[HSE06] rhombohedral CoPd2PtTe6 in R-3, no. 148, at 2 GPa: volume = 22.3 Å³ per atom
[PBEsol] orthorhombic Ba2O5Tl2 in Ima2, no. 46: volume = 18.0 Å³ per atom [experiment: Ba2O5Tl2 (Pnma): volume = 18.17 Å³/atom (diffraction)]